compound & space group & case & experiment & theory & remark & net magnetic moment μ [μ_B/atom] \\
\hline
CoPd (10-10) & #164 & slab thickness = 9.1 Å & - & vdW-DF2 & - & 1.0 \\
PtNi$_{2}$ (110) & #139 & slab thickness = 7.5 Å & - & DFT-PBEsol & - & 0.5 \\
LiFeAs & #129 & - & - & revPBE & - & 0.1 \\
CoCu$_{3}$Al$_{2}$ (11-20) & #166 & slab thickness = 5.8 Å & - & DFT-PBE & - & 0.2 \\
BaMnGe (100) & #129 & slab thickness = 3.9 Å & - & DFT-PBE & doubtful: this method may have relaxed the cell to another structure than the given one & 0.9 \\
MnFeCl$_{4}$ & #12 & - & - & rev-vdW-DF2 & - & 1.5 \\
L10 NiPt & - & - & Ni0.5Pt0.5 (alloy, Fm-3m): saturation moment per atom 0.22 μB (average moment per atom) & revPBE & - & 0.6 \\
FeCoNi (100) & #44 & slab thickness = 3.7 Å & - & DFT-PBE & - & 1.8 \\